First-principles data

| crystal | symmetry | measured | theory | volume [Å³/atom] |
|---|---|---|---|---|
| N1 O2 Zr8 | P-3m1, trigonal | - | PBEsol | 18.0 |
| B1 PuS | - | volume = 21.21 Å³/atom (diffraction) | r2SCAN | 22.6 |
| In1 O4 Ta1 | C2/m, monoclinic | In1 O4 Ta1 (P2/c): volume = 11.98 Å³/atom (diffraction) | PBEsol | 14.2 |
| Fe1 Ga1 Sn1 Zr6 | P-6, hexagonal | - | GAM | 20.8 |
| Sc8Te9Se3 | Pm | - | PET-MAD-S 1.6 (machine-learned potential) | 26.0 |
| SiSbTe3 | R-3 | - | rev-vdW-DF2 | 32.1 |
| Sc4CoCu3 | P4/mmm | - | PBEsol | 16.0 |
| BeZn3Se3S | R3m | - | PBEsol | 20.1 |